Calculated properties

monoclinic CaMoSiO5 [C2/c]; r²SCAN+U; ratio of bulk modulus to shear modulus 2.32; longitudinal wave speed c_L 6.92 km s⁻¹; transverse sound velocity 3.62 km s⁻¹; average acoustic velocity 4.05 km s⁻¹; characteristic Debye temperature Θ 524 K; lower limit of lattice thermal conductivity 1.5 W m-1 K-1
orthorhombic ErRh3Si2 [Imma]; r²SCAN (remark: metallic, and in good metals electrons carry most of the heat); ratio of bulk modulus to shear modulus 1.83; longitudinal wave speed c_L 5.87 km s⁻¹; transverse sound velocity 3.30 km s⁻¹; average acoustic velocity 3.67 km s⁻¹; characteristic Debye temperature Θ 438 K; lower limit of lattice thermal conductivity 1.1 W m-1 K-1
hexagonal Ti3Co2Au3 [P-62m]; r²SCAN (remark: metallic, and in good metals electrons carry most of the heat); ratio of bulk modulus to shear modulus 2.14; longitudinal wave speed c_L 4.66 km s⁻¹; transverse sound velocity 2.50 km s⁻¹; average acoustic velocity 2.79 km s⁻¹; characteristic Debye temperature Θ 336 K; lower limit of lattice thermal conductivity 0.88 W m-1 K-1
rhombohedral Y2AgBiO6 [R3]; r²SCAN; ratio of bulk modulus to shear modulus 2.54; longitudinal wave speed c_L 4.79 km s⁻¹; transverse sound velocity 2.44 km s⁻¹; average acoustic velocity 2.73 km s⁻¹; characteristic Debye temperature Θ 331 K; lower limit of lattice thermal conductivity 0.89 W m-1 K-1
tetragonal Ba4SiAs4 [P42/nmc]; r²SCAN+rVV10; ratio of bulk modulus to shear modulus 1.96; longitudinal wave speed c_L 3.73 km s⁻¹; transverse sound velocity 2.06 km s⁻¹; average acoustic velocity 2.29 km s⁻¹; characteristic Debye temperature Θ 213 K; lower limit of lattice thermal conductivity 0.43 W m-1 K-1
tetragonal Fr2NbSCl5 [I4mm]; r²SCAN+rVV10; ratio of bulk modulus to shear modulus 2.12; longitudinal wave speed c_L 2.36 km s⁻¹; transverse sound velocity 1.27 km s⁻¹; average acoustic velocity 1.42 km s⁻¹; characteristic Debye temperature Θ 134 K; lower limit of lattice thermal conductivity 0.28 W m-1 K-1
Hf(CN2)2 [Pbcn]; r²SCAN; ratio of bulk modulus to shear modulus 2.87; longitudinal wave speed c_L 4.70 km s⁻¹; transverse sound velocity 2.29 km s⁻¹; average acoustic velocity 2.58 km s⁻¹; characteristic Debye temperature Θ 303 K; lower limit of lattice thermal conductivity 0.81 W m-1 K-1
tetragonal AgInSiSe4 [I-4]; r²SCAN+rVV10; ratio of bulk modulus to shear modulus 2.54; longitudinal wave speed c_L 3.22 km s⁻¹; transverse sound velocity 1.64 km s⁻¹; average acoustic velocity 1.84 km s⁻¹; characteristic Debye temperature Θ 182 K; lower limit of lattice thermal conductivity 0.40 W m-1 K-1
cubic Ho4CoCd [F-43m]; r²SCAN (remark: metallic, and in good metals electrons carry most of the heat); ratio of bulk modulus to shear modulus 2.32; longitudinal wave speed c_L 3.23 km s⁻¹; transverse sound velocity 1.69 km s⁻¹; average acoustic velocity 1.89 km s⁻¹; characteristic Debye temperature Θ 194 K; lower limit of lattice thermal conductivity 0.44 W m-1 K-1
FeAl2Se3S [P1]; r²SCAN; ratio of bulk modulus to shear modulus 1.80; longitudinal wave speed c_L 4.45 km s⁻¹; transverse sound velocity 2.52 km s⁻¹; average acoustic velocity 2.80 km s⁻¹; characteristic Debye temperature Θ 290 K; lower limit of lattice thermal conductivity 0.64 W m-1 K-1
tetragonal CrSi2 [I4/mmm]; r²SCAN (remark: metallic, and in good metals electrons carry most of the heat); ratio of bulk modulus to shear modulus 1.12; longitudinal wave speed c_L 9.54 km s⁻¹; transverse sound velocity 6.09 km s⁻¹; average acoustic velocity 6.69 km s⁻¹; characteristic Debye temperature Θ 880 K; lower limit of lattice thermal conductivity 2.4 W m-1 K-1 [lab value: CrSi2 (P6222): Debye temperature = 793 K (single crystal, from elastic constants, from the single-crystal elastic constants of Nakamura)]
orthorhombic Pd3Zn5 [Cmmm]; r²SCAN (remark: metallic, and in good metals electrons carry most of the heat); ratio of bulk modulus to shear modulus 3.20; longitudinal wave speed c_L 4.57 km s⁻¹; transverse sound velocity 2.15 km s⁻¹; average acoustic velocity 2.42 km s⁻¹; characteristic Debye temperature Θ 299 K; lower limit of lattice thermal conductivity 0.85 W m-1 K-1